First-principles data

Crystal	Space group	System	Theory	Calculated bandgap energy [eV]	experiment
AuRhCuZn	F-43m	-	HSE06	0.0	-
HfAuAl	P-62m	-	HSE06	0.0	-
Cs2SeCl4Br2	I4/mmm	-	AM05	2.2	-
MgGeN2	R3m	+1% uniaxial deformation along [0001], cell otherwise fixed	r2SCAN50	4.6	MgGeN2 (Pna21): band gap 4.28 eV (film, optical transmittance)
Sr2NbSnO6	I4/m	-	PBEsol+DMFT	0.0	-
MgScHf2N	P4/mmm	-	r2SCAN	0.0	-
Mg2ScZrAu2In2	P-4m2	-	HSE06	0.0	-
Cs2SnCl4Br2	I4/mmm	-	HSE06	3.5	-